When ThScSi (space group P4/nmm) is calculated with r2SCAN, the maximum local moment m_max is 0.08 μB, the spontaneous magnetization is 0.02 T, the absolute value of the spin polarization at E_F is 11 % and the energy advantage of parallel spin alignment over the best alternative arrangement is 2 meV per magnetic atom.
We ran PBE+U on zinc-blende CoO (space group F-43m) and found that its maximum local moment m_max is 2.40 μB, its spontaneous magnetization is 0.00 T and its energy advantage of parallel spin alignment over the best alternative arrangement is -103 meV per magnetic atom. In the lab, CoO (rock salt, Fm-3m) shows an ordered moment of 3.8 μB (for Co).
We ran r2SCAN+rVV10 on MnP-type FeS (space group Pnma) and found that its maximum local moment m_max is 3.16 μB, its spontaneous magnetization is 0.00 T, its absolute value of the spin polarization at E_F is 0.0 % and its energy advantage of parallel spin alignment over the best alternative arrangement is -199 meV per magnetic atom. As measured, FeS (P-62c) has an ordered moment of 3.21 μB (for Fe).
We ran r2SCAN on PaGdO4 (space group I4_1/amd) and found that its maximum local moment m_max is 6.88 μB, its spontaneous magnetization is 0.00 T and its energy advantage of parallel spin alignment over the best alternative arrangement is -1 meV per magnetic atom.
We ran r2SCAN+U on Cs2LiMnO4 (space group Cmc21) (remark: the magnetic order is undecided) and found that its maximum local moment m_max is 1.54 μB, its spontaneous magnetization is 0.00 T and its energy advantage of parallel spin alignment over the best alternative arrangement is 0.0 meV per magnetic atom.
When NiRbO2 (space group C2/m) is calculated with r2SCAN+rVV10 (remark: the magnetic order is undecided), the maximum local moment m_max is 0.68 μB, the spontaneous magnetization is 0.00 T and the energy advantage of parallel spin alignment over the best alternative arrangement is 0.0 meV per magnetic atom.
We ran HSE06+D3 on La2CsI5 (space group Cmcm) and found that its maximum local moment m_max is 0.38 μB, its spontaneous magnetization is 0.00 T and its energy advantage of parallel spin alignment over the best alternative arrangement is -4 meV per magnetic atom.
We ran r2SCAN on LiVS2 (space group P-3m1) and found that its maximum local moment m_max is 1.62 μB, its spontaneous magnetization is 0.00 T and its absolute value of the spin polarization at E_F is 0.0 %.
When CrBaSb (space group P4/nmm) is calculated with r2SCAN+rVV10, the maximum local moment m_max is 3.97 μB, the spontaneous magnetization is 0.00 T, the absolute value of the spin polarization at E_F is 0.0 % and the energy advantage of parallel spin alignment over the best alternative arrangement is -262.5 meV per magnetic atom.
We ran r2SCAN+rVV10 on Mn2RbSbS (space group I4mm) and found that its maximum local moment m_max is 3.93 μB, its spontaneous magnetization is 0.00 T and its energy advantage of parallel spin alignment over the best alternative arrangement is -404 meV per magnetic atom.
When AgNiSe2O8 (space group P-1) is calculated with r2SCAN, the maximum local moment m_max is 1.60 μB, the spontaneous magnetization is 0.07 T and the energy advantage of parallel spin alignment over the best alternative arrangement is 14 meV per magnetic atom.
When Yb4SrSi5O17 (space group P2_1/m) is calculated with r2SCAN (remark: the magnetic order is undecided), the maximum local moment m_max is 0.95 μB, the spontaneous magnetization is 0.00 T and the energy advantage of parallel spin alignment over the best alternative arrangement is 0.0 meV per magnetic atom.
When CsFe2P2O8 (space group I-42m) is calculated with r2SCAN, the maximum local moment m_max is 3.55 μB, the spontaneous magnetization is 0.00 T and the energy advantage of parallel spin alignment over the best alternative arrangement is -19 meV per magnetic atom.
When Ta2Fe3P (space group P63/mmc) is calculated with r2SCAN, the maximum local moment m_max is 2.22 μB, the spontaneous magnetization is 0.00 T, the absolute value of the spin polarization at E_F is 0.0 % and the energy advantage of parallel spin alignment over the best alternative arrangement is -32 meV per magnetic atom.
We ran r2SCAN on RhGe3O8 (space group Cmmm) and found that its maximum local moment m_max is 0.51 μB, its spontaneous magnetization is 0.00 T and its energy advantage of parallel spin alignment over the best alternative arrangement is -5 meV per magnetic atom.
We ran r2SCAN on CoGdF6 (space group R-3) and found that its maximum local moment m_max is 6.85 μB, its spontaneous magnetization is 0.75 T and its energy advantage of parallel spin alignment over the best alternative arrangement is 2 meV per magnetic atom.
We ran r2SCAN on Cd4Pd5Gd (space group P4/m) and found that its maximum local moment m_max is 7.05 μB, its spontaneous magnetization is 0.47 T, its absolute value of the spin polarization at E_F is 8 % and its energy advantage of parallel spin alignment over the best alternative arrangement is 0.0 meV per magnetic atom.
We ran r2SCAN+rVV10 on Co2Na2S2Cl (space group I4/mmm) (remark: the magnetic order is undecided) and found that its maximum local moment m_max is 2.18 μB, its spontaneous magnetization is 0.47 T, its absolute value of the spin polarization at E_F is 99 % and its energy advantage of parallel spin alignment over the best alternative arrangement is 1 meV per magnetic atom.
We ran PBE on Y5Fe10Ir3 (space group C2/m) and found that its maximum local moment m_max is 2.39 μB, its spontaneous magnetization is 0.87 T, its absolute value of the spin polarization at E_F is 12 % and its energy advantage of parallel spin alignment over the best alternative arrangement is 5 meV per magnetic atom.
We ran r2SCAN+U on Cr2OF3 (space group C2) and found that its maximum local moment m_max is 2.99 μB, its spontaneous magnetization is 0.00 T and its energy advantage of parallel spin alignment over the best alternative arrangement is -14 meV per magnetic atom.
When CrAgLiF6 (space group C2) is calculated with r2SCAN+U, the maximum local moment m_max is 2.19 μB, the absolute value of the spin polarization at E_F is 100 % and the energy advantage of parallel spin alignment over the best alternative arrangement is 29.6 meV per magnetic atom.
We ran PBE on L12 Ni3Fe and found that its maximum local moment m_max is 2.91 μB, its spontaneous magnetization is 1.27 T, its absolute value of the spin polarization at E_F is 60 % and its energy advantage of parallel spin alignment over the best alternative arrangement is 59 meV per magnetic atom. Experimentally, it has an ordered moment of 2.97 μB (Cu3Au type (L1_2), for Fe, 298 K, neutron diffraction and magnetization) and a saturation magnetisation of 1.265 T (Cu3Au (L1_2) type, ordered, 298 K).
When NaTi2O4 (space group P21/m) is calculated with r2SCAN+U (remark: the magnetic order is undecided), the maximum local moment m_max is 0.57 μB, the spontaneous magnetization is 0.13 T and the energy advantage of parallel spin alignment over the best alternative arrangement is 0.0 meV per magnetic atom.
When CuMn2O4 (space group I41/amd) is calculated with r2SCAN, the maximum local moment m_max is 2.98 μB, the spontaneous magnetization is 0.00 T, the absolute value of the spin polarization at E_F is 0.0 % and the energy advantage of parallel spin alignment over the best alternative arrangement is -7.9 meV per magnetic atom.